Simulation summary

At the HISS level, BaMgO2(0 1 0) (Pnma, No. 62) (8.7 Å slab) shows a calculated band gap Eg of 3.8 eV. According to PBEsol, A15 Nb3Al has a calculated band gap Eg of 0.0 eV. Measurements on it find a band gap of 0 eV (a metal, no gap). According to r2SCAN+D3(BJ), a two-dimensional crystal of V2O5 (P2_1/c, No. 14) (2L) has a calculated band gap Eg of 2.8 eV. As measured, V2O5 (phase not stated) has an optical gap of 2.2 eV (undoped). At the HISS level, the (11-20) surface of SrCu2Se2 (P-3m1) (4.1 Å film) shows a calculated band gap Eg of 2.5 eV. According to sX-LDA, LuScO2 (R-3m, No. 166) has a calculated band gap Eg of 0.0 eV. According to HSE06, PdAuAgIn(1 0 0) (I-4m2, No. 119) (10.4 Å slab) has a calculated band gap Eg of 0.0 eV. At the PBEsol level, TaSn2(0001) (P6_222, No. 180) (7.4 Å slab) shows a calculated band gap Eg of 0.0 eV. At the r2SCAN level, the (100) surface of SrCu4Ga4 (I4/m) (8.3 Å film) shows a calculated band gap Eg of 0.0 eV. At the evGW0@r2SCAN level, CuMnGaS3 (P1, No. 1) shows a calculated band gap Eg of 1.5 eV. According to HSE06, ordered Mg0.2Cd0.4Hg0.4Te(0 1 0) (Imm2, No. 44) (9.2 Å slab) has a calculated band gap Eg of 1.8 eV. According to HISS+SOC, TaW3(1 0 0) (Immm, No. 71) (9.5 Å slab) has a calculated band gap Eg of 0.0 eV. According to HSE06, ordered Cs0.25K0.75VN2 (P-4m2, No. 115) has a calculated band gap Eg of 1.3 eV. At the PBEsol level, Ba8Ir4Al3Ga (R3m) shows a calculated band gap Eg of 0.0 eV. According to HSE06, WPt5Zn4(1 0 1) (P4/mmm, No. 123) (8.3 Å slab) has a calculated band gap Eg of 0.0 eV. At the HSE06 level, La8PtAu2(1 1 0) (C2/m, No. 12) (10.0 Å slab) shows a calculated band gap Eg of 0.0 eV. At the optB86b-vdW level, BaZrWN4 (P21/m) shows a calculated band gap Eg of 1.9 eV.